Simulation summary

Formula, Space group, Theory, Result, expt.
Ba3Mg2Bi2Sb2, C2/m, r²SCAN+rVV10, interband ε2 (0.5 eV) 1.1; interband ε2 (0.75 eV) 1.1; interband ε2 (1 eV) 1.3; interband ε2 (1.25 eV) 1.6; interband ε2 (1.5 eV) 2.2; interband ε2 (2 eV) 7.1, -
LaIr2B2C, I4/mmm, r²SCAN, colour CIELAB (L*) 73; colour CIELAB (a*) 2; colour CIELAB (b*) -2; colour CIELAB (C*) 3, -
C9H14CdKN3O10, P-1, r²SCAN+rVV10, gap slope with pressure -2.5 meV/GPa; calculated gap slope with log volume 0.05 eV; calculated least direct gap slope with log volume 0.19 eV; hydrostatic bulk modulus 19.9 GPa, -
hcp iron, P6_3/mmc, r²SCAN, unscreened plasma energy of free electrons 6.98 eV; least unscreened plasma energy over polarisations 6.86 eV; lowest plasmon 14.51 eV; plasmonic quality −ε1/ε2 at 633 nm 0.17; sunlight absorbed by an opaque piece 36 %; daylight through a 10 nm film 23 %, Fe (Im-3m): plasma energy 4.09 eV (by Drude fit to optical constants)
La2GaGe3, Fmmm, r²SCAN, wavelength (dip in reflectance) 410 nm; reflectance (dip in reflectance) 44 %, -
BaLaAgS3, Pnma, r²SCAN+rVV10 shifted to the HSE06 gap, refractive index at long wavelengths 2.49; electronic permittivity 6.20; refractive index at 589 nm 2.67; birefringence at long wavelengths 0.025; birefringence at 589 nm 0.013; onset of direct absorption at 1 per μm 2.58 eV, -
Ni2RhPt3, P4/mmm, r²SCAN, "electrons per atom (filled shells, Ni 3d) 8.7; band centre from the Fermi level (filled shells, Ni 3d) -2.08 eV; electrons per atom (filled shells, Rh 4d) 8.2; band centre from the Fermi level (filled shells, Rh 4d) -2.72 eV; electrons per atom (filled shells, Pt 5d) 9.0; band centre from the Fermi level (filled shells, Pt 5d) -3.69 eV", -
Y6Ag5In, Cmmm, r²SCAN, "electrons per atom (filled shells, In 5p) 2.8; band centre from the Fermi level (filled shells, In 5p) -1.91 eV", -